First-principles data

compound	space group	functional	remark	result	experiment
GdCsO2	No. 194	r2SCAN meta-GGA	-	maximum atomic magnetic moment μ_max 6.87 μ_B; magnetization 0.00 T; ferromagnetic stabilization energy relative to the lowest competing magnetic order -4 meV per magnetic atom	-
Gd2KH2Se2	No. 194	r2SCAN meta-GGA	the magnetic order is undecided	maximum atomic magnetic moment μ_max 6.92 μ_B; magnetization 1.12 T; absolute DOS spin polarization at EF 81 %; ferromagnetic stabilization energy relative to the lowest competing magnetic order 0.6 meV per magnetic atom	-
Ni4O3	No. 221	r2SCAN meta-GGA	-	maximum atomic magnetic moment μ_max 1.55 μ_B; magnetization 0.00 T; absolute DOS spin polarization at EF 0.00 %; ferromagnetic stabilization energy relative to the lowest competing magnetic order -159 meV per magnetic atom	-
CoMn15Ca8P16	No. 1	r2SCAN meta-GGA	-	maximum atomic magnetic moment μ_max 3.87 μ_B; magnetization 0.03 T	-
Ag3CrF6	R-3c	r2SCAN meta-GGA	the magnetic order is undecided	maximum atomic magnetic moment μ_max 2.40 μ_B; magnetization 0.24 T; ferromagnetic stabilization energy relative to the lowest competing magnetic order 0.0 meV per magnetic atom	-
ReTe3	No. 107	r²SCAN+rVV10	-	maximum atomic magnetic moment μ_max 0.45 μ_B; magnetization 0.00 T; absolute DOS spin polarization at EF 0.00 %; ferromagnetic stabilization energy relative to the lowest competing magnetic order -23 meV per magnetic atom	-
MnHfAs2	No. 156	r2SCAN meta-GGA	-	maximum atomic magnetic moment μ_max 4.03 μ_B; magnetization 0.00 T; ferromagnetic stabilization energy relative to the lowest competing magnetic order -111 meV per magnetic atom	-
AlCo4Fe	No. 12	r2SCAN meta-GGA	-	maximum atomic magnetic moment μ_max 2.99 μ_B; magnetization 1.65 T; absolute DOS spin polarization at EF 60 %; ferromagnetic stabilization energy relative to the lowest competing magnetic order 58 meV per magnetic atom	-
Heusler MnRu2Si	-	r2SCAN meta-GGA	-	maximum atomic magnetic moment μ_max 3.29 μ_B; magnetization 0.00 T; absolute DOS spin polarization at EF 0.00 %; ferromagnetic stabilization energy relative to the lowest competing magnetic order -79 meV per magnetic atom	-
NiPt6Al	P4/mmm	r2SCAN meta-GGA	-	maximum atomic magnetic moment μ_max 1.01 μ_B; magnetization 0.19 T; absolute DOS spin polarization at EF 35 %; ferromagnetic stabilization energy relative to the lowest competing magnetic order 15 meV per magnetic atom	-
RuSn7Ga16O40	No. 1	r²SCANh	the magnetic order is undecided	maximum atomic magnetic moment μ_max 1.12 μ_B; magnetization 0.03 T	-
Cu3La4Si3Br	No. 187	r2SCAN meta-GGA	the magnetic order is undecided	maximum atomic magnetic moment μ_max 0.09 μ_B; magnetization 0.06 T; absolute DOS spin polarization at EF 32 %	-
AgTa2Se4	Pmm2	r2SCAN meta-GGA	-	maximum atomic magnetic moment μ_max 0.27 μ_B; magnetization 0.00 T; ferromagnetic stabilization energy relative to the lowest competing magnetic order -25.9 meV per magnetic atom	-
Ca3Mn2O5	R-3m	HSE06 hybrid DFT	-	maximum atomic magnetic moment μ_max 4.33 μ_B; magnetization 0.00 T; ferromagnetic stabilization energy relative to the lowest competing magnetic order -14 meV per magnetic atom	-
AuGd15Ca8O32	No. 12	HSE06 hybrid DFT	the magnetic order is undecided	maximum atomic magnetic moment μ_max 6.87 μ_B; magnetization 0.09 T; ferromagnetic stabilization energy relative to the lowest competing magnetic order -2 meV per magnetic atom	-
N-apatite (Gd5Si3O12N)	-	r2SCAN meta-GGA	the magnetic order is undecided	maximum atomic magnetic moment μ_max 6.89 μ_B; magnetization 0.00 T; ferromagnetic stabilization energy relative to the lowest competing magnetic order -1 meV per magnetic atom	-
Fe2Cr3O12	P21/c	r²SCAN+U+rVV10	-	maximum atomic magnetic moment μ_max 3.96 μ_B; magnetization 0.00 T; ferromagnetic stabilization energy relative to the lowest competing magnetic order -11 meV per magnetic atom	-
Ca5Te3	No. 129	r²SCAN+rVV10	-	maximum atomic magnetic moment μ_max 0.07 μ_B; magnetization 0.00 T; absolute DOS spin polarization at EF 10 %; ferromagnetic stabilization energy relative to the lowest competing magnetic order 32 meV per magnetic atom	-
InCu2O4	No. 88	r²SCAN+U+rVV10	-	maximum atomic magnetic moment μ_max 0.63 μ_B; magnetization 0.00 T	-
CrV2B6	No. 191	revTPSS	the magnetic order is undecided	maximum atomic magnetic moment μ_max 1.17 μ_B; magnetization 0.17 T; absolute DOS spin polarization at EF 3 %; ferromagnetic stabilization energy relative to the lowest competing magnetic order -4 meV per magnetic atom	-
nickel(II) metavanadate	No. 51	HSE06 hybrid DFT	the magnetic order is undecided	maximum atomic magnetic moment μ_max 1.71 μ_B; magnetization 0.20 T	-
Ti2KSi4O12	No. 12	r2SCAN meta-GGA	the magnetic order is undecided	maximum atomic magnetic moment μ_max 0.35 μ_B; magnetization 0.00 T; ferromagnetic stabilization energy relative to the lowest competing magnetic order 0.0 meV per magnetic atom	-
full-Heusler Co2ScSi	-	r2SCAN meta-GGA	-	maximum atomic magnetic moment μ_max 1.05 μ_B; magnetization 0.00 T; absolute DOS spin polarization at EF 0.00 %; ferromagnetic stabilization energy relative to the lowest competing magnetic order -11 meV per magnetic atom	-
Ga18In17MnAs35Se	No. 6	r²SCAN+rVV10	-	maximum atomic magnetic moment μ_max 4.17 μ_B; ferromagnetic stabilization energy relative to the lowest competing magnetic order -3 meV per magnetic atom	-
LiGdAg3Ir3S8O32	No. 5	r2SCAN meta-GGA	the magnetic order is undecided	maximum atomic magnetic moment μ_max 6.83 μ_B; magnetization 0.13 T; ferromagnetic stabilization energy relative to the lowest competing magnetic order 0.0 meV per magnetic atom	-
ScAl	I-4	r2SCAN meta-GGA	the magnetic order is undecided	maximum atomic magnetic moment μ_max 0.65 μ_B; magnetization 0.03 T; absolute DOS spin polarization at EF 7 %	-
La17CmO24Cl6	No. 10	r2SCAN meta-GGA	the magnetic order is undecided	maximum atomic magnetic moment μ_max 6.54 μ_B; magnetization 0.09 T; ferromagnetic stabilization energy relative to the lowest competing magnetic order 0.0 meV per magnetic atom	-
Mg3Gd4CaLi4Si4O16F8	No. 1	r2SCAN meta-GGA	the magnetic order is undecided	maximum atomic magnetic moment μ_max 6.87 μ_B; magnetization 0.00 T; ferromagnetic stabilization energy relative to the lowest competing magnetic order 0.0 meV per magnetic atom	-
barium cobalt arsenate	No. 148	r²SCAN+U	the magnetic order is undecided	maximum atomic magnetic moment μ_max 2.62 μ_B; magnetization 0.41 T; ferromagnetic stabilization energy relative to the lowest competing magnetic order 0.0 meV per magnetic atom	ordered moment = 2.5 μB (single crystal, for Co, 1.8 K, VSM)
Ti5Hg2Al4	I4/mmm	r2SCAN meta-GGA	the magnetic order is undecided	maximum atomic magnetic moment μ_max 0.21 μ_B; magnetization 0.00 T; absolute DOS spin polarization at EF 0.00 %; ferromagnetic stabilization energy relative to the lowest competing magnetic order 0.0 meV per magnetic atom	-
WCrGe	I4/mmm	r2SCAN meta-GGA	-	maximum atomic magnetic moment μ_max 1.28 μ_B; magnetization 0.00 T; absolute DOS spin polarization at EF 0.00 %; ferromagnetic stabilization energy relative to the lowest competing magnetic order -47 meV per magnetic atom	-
Ga7TcSi7O28P	No. 1	r2SCAN meta-GGA	the magnetic order is undecided	maximum atomic magnetic moment μ_max 3.20 μ_B; magnetization 0.12 T; ferromagnetic stabilization energy relative to the lowest competing magnetic order -1 meV per magnetic atom	-